* ScTaN2 (space group P63/mmc, no. 194): r2SCAN a 3.058 Å, unit-cell edge length c 10.59 Å, ρ 9.833 g/cm³, mean nearest-neighbour distance 2.204 Å; vs experiment: a = 3.053, c = 10.569 Å (ScMN2-type (inverse MAX phase), powder X-ray diffraction)
* CaNi3Al2 (space group P6/mmm, no. 191), at 4 GPa: r2SCAN a 5.172 Å, unit-cell edge length c 3.731 Å, ρ 5.189 g/cm³, mean nearest-neighbour distance 2.489 Å, shortest Ni–X distance (X in the first shell) 2.389 Å, longest Ni bond length in the first coordination shell 2.586 Å
* BaSe3 (space group P-421m, no. 113), at 0.5 GPa: r2SCAN a 7.326 Å, unit-cell edge length c 4.255 Å, ρ 5.442 g/cm³, mean nearest-neighbour distance 2.625 Å, shortest Ba–X distance (X in the first shell) 3.362 Å, longest Ba bond length in the first coordination shell 4.255 Å; vs experiment: BaSe3 (BaS3 type, P-421m) at ambient pressure: density 5.52 g/cm³ (X-ray powder diffraction); BaSe3 (P-421m) at ambient pressure: a = 7.287, c = 4.252 Å (single crystal, single-crystal X-ray diffraction)
* Fr6Se2IBr (space group P-6m2, no. 187), +2% biaxial strain in the (0001) plane: r2SCAN a 8.872 Å, ρ 4.639 g/cm³, mean nearest-neighbour distance 3.643 Å, shortest Br–X distance (X in the first shell) 4.436 Å, longest Br bond length in the first coordination shell 4.436 Å
* YbPt2Si2 (space group I4/mmm, no. 139): r2SCAN (remark: doubtful) a 4.171 Å, unit-cell edge length c 9.819 Å
* ScInAl2N4 (space group C2/m), -0.8% biaxial strain in the (100) plane: r2SCAN a 10.24 Å, length of lattice vector b 3.039 Å, unit-cell edge length c 5.218 Å, ρ 5.598 g/cm³, mean nearest-neighbour distance 2.101 Å, shortest In–X distance (X in the first shell) 2.248 Å
* TaCrSiC3 (space group P3m1, no. 156): r2SCAN a 3.199 Å, unit-cell edge length c 8.094 Å, ρ 6.878 g/cm³, mean nearest-neighbour distance 1.956 Å
* grumiplucite (HgBi2S4) (space group C2/m, no. 12): HSE06 a 14.62 Å, length of lattice vector b 4.075 Å, unit-cell edge length c 14.25 Å, ρ 6.673 g/cm³, mean nearest-neighbour distance 2.484 Å, lattice angle β of the conventional cell 118.9 deg; vs experiment: a = 14.164, b = 4.053, c = 13.967 Å (X-ray diffraction, on the paper's own axes), density 7 g/cm³ (grumiplucite, calculated from X-ray cell)
* CdHgS2 (space group R3m, no. 160), at 1.5 GPa: HSE06 a 4.144 Å, unit-cell edge length c 40.54 Å, ρ 6.232 g/cm³, mean nearest-neighbour distance 2.535 Å, shortest Cd–X distance (X in the first shell) 2.530 Å, longest Cd bond length in the first coordination shell 2.533 Å
* Si5C3 (space group R3m, no. 160), +1% uniaxial strain along [0001]: r2SCAN a 3.162 Å, unit-cell edge length c 34.60 Å, ρ 2.934 g/cm³, mean nearest-neighbour distance 1.893 Å, shortest C–X distance (X in the first shell) 1.643 Å, longest C bond length in the first coordination shell 1.928 Å
* chalcopyrite MgSiAs2, -3% biaxial strain in the (001) plane: HSE06 a 5.743 Å, unit-cell edge length c 11.12 Å, ρ 3.663 g/cm³, mean nearest-neighbour distance 2.408 Å, shortest Mg–X distance (X in the first shell) 2.582 Å, longest Mg bond length in the first coordination shell 2.582 Å; vs experiment: unstrained MgSiAs2 (I-42d): a = 5.908, c = 10.6 Å
* wurtzite CdSe (space group P63mc), at 0.5 GPa: r2SCAN a 4.329 Å, unit-cell edge length c 7.063 Å, ρ 5.544 g/cm³, mean nearest-neighbour distance 2.649 Å, shortest Se–X distance (X in the first shell) 2.649 Å, longest Se bond length in the first coordination shell 2.654 Å; vs experiment: CdSe (P63mc) at ambient pressure: a = 6.05 Å; CdSe (cadmoselite, wurtzite type, P63mc) at ambient pressure: density 5.66 g/cm³ (X-ray density)
* Sc2SiGeO7 (space group Cm), -0.75% biaxial strain in the (001) plane: r2SCAN a 6.478 Å, length of lattice vector b 8.534 Å, unit-cell edge length c 4.839 Å, ρ 3.845 g/cm³, mean nearest-neighbour distance 1.744 Å, shortest Ge–X distance (X in the first shell) 1.735 Å
* MgAg2SnS4 (space group P-42m): HSE06 a 5.662 Å, unit-cell edge length c 6.005 Å, ρ 4.200 g/cm³, mean nearest-neighbour distance 2.459 Å, shortest S–X distance (X in the first shell) 2.414 Å, longest S bond length in the first coordination shell 2.569 Å
* ordered chalcopyrite ZnSnP2: r2SCAN a 5.650 Å, unit-cell edge length c 11.33 Å, ρ 4.519 g/cm³, mean nearest-neighbour distance 2.415 Å, shortest Sn–X distance (X in the first shell) 2.521 Å, longest Sn bond length in the first coordination shell 2.521 Å; vs experiment: a = 5.65, c = 11.3 Å (chalcopyrite, 298 K), density 4.53 g/cm³ (chalcopyrite, from lattice constants)
* ZrScAg8 (space group P4/m, no. 83): r2SCAN a 6.624 Å, unit-cell edge length c 4.061 Å, ρ 9.311 g/cm³, mean nearest-neighbour distance 2.912 Å
* Li3RhO4 (space group Cmmm, no. 65): HSE06 a 5.918 Å, length of lattice vector b 7.933 Å, unit-cell edge length c 2.980 Å, ρ 4.457 g/cm³, mean nearest-neighbour distance 1.952 Å, shortest Li–X distance (X in the first shell) 1.988 Å
* SrNb2Ir2 (space group I4/mmm, no. 139): r2SCAN a 4.497 Å, unit-cell edge length c 10.52 Å, ρ 10.27 g/cm³, mean nearest-neighbour distance 2.762 Å
* Hf4GaGe (space group I422, no. 97): r2SCAN a 6.653 Å, unit-cell edge length c 5.257 Å, ρ 12.22 g/cm³, mean nearest-neighbour distance 2.770 Å, average nearest-neighbor distance around Ge (CN = 10) 2.798 Å
* CaPtO3 (space group Cmcm): HSE06 a 3.120 Å, length of lattice vector b 9.941 Å, unit-cell edge length c 7.316 Å, ρ 8.289 g/cm³, mean nearest-neighbour distance 2.069 Å, average nearest-neighbor distance around Ca (CN = 8) 2.436 Å; vs experiment: a = 3.126, b = 9.92, c = 7.351 Å (on the paper's own axes)
* AlBAs2 (space group R3m, no. 160), at 10 GPa: r2SCAN a 3.572 Å, unit-cell edge length c 36.14 Å, ρ 4.681 g/cm³, mean nearest-neighbour distance 2.145 Å, shortest Al–X distance (X in the first shell) 2.294 Å, longest Al bond length in the first coordination shell 2.388 Å
* GaAl2Sb3 (space group P3m1): r2SCAN a 4.362 Å, unit-cell edge length c 10.68 Å, ρ 4.614 g/cm³, mean nearest-neighbour distance 2.667 Å, shortest Al–X distance (X in the first shell) 2.671 Å, longest Al bond length in the first coordination shell 2.680 Å
* BaN6 (space group P21/m, no. 11): HSE06 a 5.476 Å, length of lattice vector b 4.404 Å, unit-cell edge length c 9.699 Å, ρ 3.183 g/cm³, mean nearest-neighbour distance 1.411 Å, lattice angle β of the conventional cell 99.10 deg; vs experiment: a = 5.448, b = 4.399, c = 9.613 Å (single crystal, single-crystal X-ray diffraction, on the paper's own axes), density 3.22 g/cm³
* K2S (space group Fm-3m, no. 225): PBEsol a 7.344 Å, ρ 1.849 g/cm³, mean nearest-neighbour distance 3.180 Å, shortest S–X distance (X in the first shell) 3.180 Å, longest S bond length in the first coordination shell 3.180 Å; vs experiment: a = 7.39 Å (fluorite, X-ray diffraction), density 1.74 g/cm³ (cubic, 298 K)